DFT results

## K2CdF2Br2 (P4/mmm), fixed K2CdF2I2 cell
r2SCAN+D3(BJ) results
hole effective mass mh* harmonically averaged over directions: 1.354 mₑ

## CdZn5S6 (P3m1)
GLLB-SC results
hole effective mass mh* harmonically averaged over directions: 0.655 mₑ

## LaNbO4 (P-4m2), fixed YNbO4 cell
PBEsol results
hole effective mass mh* harmonically averaged over directions: 1.173 mₑ

## SnGeSSe (Pm), (001)-plane biaxial strain: -1%
PBEsol results
hole effective mass mh* harmonically averaged over directions: 0.423 mₑ

## Ga3AlN4 (Pm), (001)-plane biaxial strain: -1%
PBE+D3 results
hole effective mass mh* harmonically averaged over directions: 0.541 mₑ
elastic strain energy: 2.571 meV per atom
average in-plane normal stress (+ tensile, − compressive): -3.690 GPa

## WO2 (P63/mmc)
r2SCAN+rVV10 results
hole effective mass mh* harmonically averaged over directions: 0.447 mₑ

## Cd3In2GeO8 (Cm), ε_[100] = -1%, uniaxial
PBE results
hole effective mass mh* harmonically averaged over directions: 3.858 mₑ

## alpha-GeS, ε_[001] = +1%, uniaxial
LDA results
hole effective mass mh* harmonically averaged over directions: 0.350 mₑ
experiment: unstrained GeS (orthorhombic layered, Pnma): hole mass = 2.44 m_e (along c, 77 K, ARPES)

## Mo4SSe5Te2 (Pm), ε_[010] = -2.25%, uniaxial
PBE+D3(BJ) results
hole effective mass mh* harmonically averaged over directions: 1.354 mₑ
elastic strain energy: 5.982 meV per atom
stress along the uniaxial loading direction (positive for tension): -4.150 GPa

## AgLiTa2O6 (Cmmm)
vdW-DF results
hole effective mass mh* harmonically averaged over directions: 0.905 mₑ

## NaAgNb2O6 (R3)
mBJ results
remark: doubtful
hole effective mass mh* harmonically averaged over directions: 2.750 mₑ

## InGa3Al2N6 (P3m1), (0001)-plane biaxial strain: +2.4%
PBE results
hole effective mass mh* harmonically averaged over directions: 0.616 mₑ
elastic strain energy: 14.68 meV per atom
average in-plane normal stress (+ tensile, − compressive): 7.885 GPa

## SnZnO2 (P21/m)
PBE+D3(BJ) results
hole effective mass mh* harmonically averaged over directions: 1.387 mₑ

## KAgSiF6 (F-43m)
PBEsol results
remark: doubtful
hole effective mass mh* harmonically averaged over directions: 5.555 mₑ

## PbAl2HfO6 (R32)
PBEsol results
hole effective mass mh* harmonically averaged over directions: 1.242 mₑ

## ZrGe3Si2N8 (C2), +3% biaxial (001) strain at constant perpendicular cell length
PBEsol results
remark: doubtful
hole effective mass mh* harmonically averaged over directions: 1.956 mₑ
elastic strain energy: 24.79 meV per atom